Calculated properties

DFT (r2SCAN) predicts that scandium metaphosphate [#9] has a clamped-ion permittivity ε∞ computed with the r2SCAN functional of 2.66.
DFT (r2SCAN) predicts that EuRhIn₂ [#63] has a rigidity modulus of 25 GPa and a Young modulus of 68 GPa.
DFT (r2SCAN) gives potassium vanadium trioxide [#62] a ΔHf of -2.52 eV atom⁻¹. As measured, KVO3 (orthorhombic, Pbcm) has a formation enthalpy of -1170 kJ/mol, or -2.425 eV/atom.
DFT (r2SCAN) gives sodium stannite [#19] a ΔHf of -1.55 eV atom⁻¹.
DFT (PBE) predicts that Ba₂TiNbO₆ [#225] has a calculated bandgap of 0.00 eV.
DFT (r2SCAN) predicts that NbW₃B₄ [#123] has a magnetic moment per atom of 0.00 μ_B/atom.
DFT (r2SCAN) gives MnGe [P63/mmc] a volume per atom of 16.3 Å³ per atom.
r2SCAN+U predicts that MnSnO₂ [#9] has a maximal altermagnetic spin-splitting energy of 0.38 eV, an average AM spin splitting of 0.096 eV and an altermagnetic (AM) stabilisation energy ΔE = min(E_non-AM) − min(EAM) of 21.4 meV per magnetic atom.
DFT (r2SCAN) predicts that YbCuP [#189] has a bulk modulus K of 92 GPa.
DFT (r2SCAN) predicts that Ca2CuO2Br2 [I4/mmm] has a magnetic moment per atom of 0.00 μ_B/atom.
hybrid DFT (HSE06) gives potassium yttrium double sulfate [#148] a volume per atom of 15.6 Å³ per atom.
PBE+U predicts that Mn₅O₈ [#166] has a ΔHf of -1.90 eV atom⁻¹.
r2SCAN+U predicts that LiFeO₃ [#161] has a density of 4.19 g cm⁻³ and a decomposition energy (negative if stable) of 237 meV/atom.
DFT (r2SCAN) predicts that CrO2 [Pa-3] has a volume per atom of 8.7 Å³ per atom. In the lab, CrO2 (P42/mnm) shows a volume of 9.50 Å³/atom (diffraction).
r2SCANh predicts that AgBi₂O₂Br₃ [#44] has a magnetic moment per atom of 0.00 μ_B/atom.
DFT (PBE) predicts that Li₅Y₃Al₂Si₄ [#71] has a volume per atom of 18.3 Å³ per atom.
DFT (r2SCAN) predicts that ThFeP₂ [#129] has a calculated bandgap of 0.00 eV.
r2SCANh gives Ca₂Sb [#139] a calculated Eg (direct) of 0.67 eV and a density of 3.54 g cm⁻³. Measurements on Ca2Sb (I4mm) find a density of 3.65 g/cm³ (single crystal).
DFT (r2SCAN) gives Li₉Zr₂N₆ [#5] a magnetic moment per atom of 0.06 μ_B/atom.
DFT (r2SCAN) predicts that L12 zirconium trialuminide has a density of 4.19 g cm⁻³, a decomposition energy (negative if stable) of 24 meV/atom, a cohesive energy per atom of 4.62 eV atom⁻¹ and a total density of states (TDOS) at EF of 0.42 per eV per atom. Experiment gives ZrAl3 (tetragonal, I4/mmm) a density of 4.1 g/cm³.
DFT (PBE) gives AlB2-type titanium diboride a density of 4.50 g cm⁻³, a decomposition energy (negative if stable) of -334 meV/atom, a cohesive energy per atom of 6.99 eV atom⁻¹ and a total density of states (TDOS) at EF of 0.13 per eV per atom. In the lab, it shows a density of 4520 kg/m³ (hexagonal) and a cohesive energy of 1860 kJ/mol, or 6.426 eV per atom.
r2SCAN+U gives BaFe₂PdO₅ [#51] a density of 5.09 g cm⁻³.
DFT (r2SCAN) gives Cu₃NbTe₂Se₂ [#35] a volume per atom of 24.6 Å³ per atom.
DFT (PBE) gives CsLuS2 [P63/mmc] a density of 5.48 g cm⁻³, a decomposition energy (negative if stable) of -107 meV/atom and a cohesive energy per atom of 4.55 eV atom⁻¹.
r2SCAN+rVV10 predicts that beta-diboron trioxide has a bulk modulus K of 174 GPa. In experiments on it, the bulk modulus is 169 GPa (powder, synchrotron X-ray diffraction in a diamond anvil cell).
DFT (PBE) predicts that cubic thallium fluorosilicate has a calculated bandgap of 5.00 eV.
DFT (r2SCAN) predicts that RbReF₅ [#12] has a density of 5.47 g cm⁻³, a decomposition energy (negative if stable) of 52 meV/atom and a cohesive energy per atom of 4.37 eV atom⁻¹.
the Hubbard-I limit (on PBEsol, with multiplets scaled to measurement) gives SmPd₂Sb₂ [#129] an energy of the unoccupied 4f level above the Fermi level of 0.30 eV and a rare-earth valence (Hubbard-I) of 3.
r2SCAN+rVV10 gives K2SnAs2 [Ibam] a ΔHf of -0.53 eV atom⁻¹.
DFT (r2SCAN) gives ZrNiSi [#189] a ΔHf of -0.85 eV atom⁻¹.
r2SCAN+U gives Mg5V3O8 [C2] a volume per atom of 9.6 Å³ per atom.
DFT (r2SCAN) gives BaAlO(BO₃) [#62] a volume per atom of 11.9 Å³ per atom.